Within DFT (PBEsol), Lu2TiCoO6 (Fm-3m) (on the lattice of La2TiCoO6) is found to have a DOS near EF (about ±0.2 eV) of 0.227 states/eV per atom, a spin polarisation near the Fermi level of 93.29 % and a largest atomic spin magnetic moment of 0.870 μB.
Ge3C (P3m1) was studied in MACE-MPA-0 (machine-learned potential), where its bulk modulus B equals 82 GPa.
Within r2SCAN meta-GGA, monoclinic Ta2NbVO10 (Pm, #6) (pressure: 1.5 GPa) is found to have a d_max from O to its first coordination shell of 2.207 angstrom and a dilatation ΔV/V of -0.835 %.
Within MACE-MPA-0 (machine-learned potential), monoclinic Ta4VCr2N7 (C2/m, #12) is found to have a bulk modulus B of 230 GPa.
Measurements on Sn3N4 (γ, spinel, Fd-3m) find a bulk modulus of 149 GPa (equation of state). Within DFT (PBEsol), beta-tin(IV) nitride (P63/m, #176) is found to have a bulk modulus B of 114 GPa.
Experiment gives Ga1.5Al0.5O3 (alloy, monoclinic beta, C2/m) a band gap of 5.15 eV (film, XPS energy loss onset). monoclinic ordered Ga1.5Al0.5O3 (Cm, #8) (+1% [001] uniaxial strain) was studied in HSE06@PBE, where its calculated band gap equals 4.44 eV.
Within vdW-DF-cx, monoclinic Hf2ZrGeSi2N8 (C2, #5) (remark: doubtful: the differences between the cells may be largely numerical noise or rounding) is found to have a CBM effective mass of 0.63 m0.
tetragonal Mg2PbP2 (P-4m2, #115) was studied in DFT (PBE), where its V/N equals 22.3 Å³/atom.
Measurements on unstrained SnS2 (hexagonal, P-3m1) find a band gap of 2.3 eV. berndtite (tin(IV) sulfide) (P-3m1, #164) (-3.6% equibiaxial strain in (0001)) was studied in PBE+D3(BJ)+SOC, where its calculated band gap equals 1.29 eV.
Experiment gives GaInO3 (β-Ga2O3 type, C2/m) at ambient pressure a band gap of 3.3 eV (approximate). monoclinic GaInO3 (C2/m, #12) (pressure: 6 GPa) was studied in HSE06@PBE, where its calculated band gap equals 3.22 eV.
monoclinic ordered Hg0.125Zn0.875Te (Pm, #6) ((010) plane strained biaxially by +3%, remaining dimensions unchanged) was studied in Stillinger-Weber (force field), where its strain energy equals 19.09 meV/atom and its average in-plane stress (tensile positive) equals 3.408 GPa.
trigonal NbMoSSe3 (P3m1, #156) was studied in rev-vdW-DF2, where its DOS near EF (about ±0.2 eV) equals 0.463 states/eV per atom.
When ZrO2 (P21/c) is measured, the volume is 11.73 Å³/atom (298 K, diffraction). monoclinic zirconium dioxide (P21/c, #14) was studied in DFT (PBE), where its V/N equals 12.0 Å³/atom.
Experimentally, In0.5Ga0.5Sb (alloy, F-43m) has a band gap of 0.43 eV. Within PBE0, CuAu-ordered In0.5Ga0.5Sb is found to have a calculated band gap of 1.26 eV.
Experiment gives Al2Cu (I4/mcm) a formation enthalpy of -0.141 eV/atom (298 K). C16 Al2Cu was studied in PET-MAD-S 1.6 (machine-learned potential), where its formation energy per atom equals -0.16 eV/atom.
tetragonal Nb2RuCo (P4/mmm, #123) was studied in DFT (PBEsol) (remark: not the ground state), where its V/N equals 14.8 Å³/atom.